Benchmark for CsYbF3 (Pm-3m)

Lattice constant a
- calculated, r2SCAN: 4.426 Å
- expt.: 4.613 Å (powder)
- expt.: 4.61 Å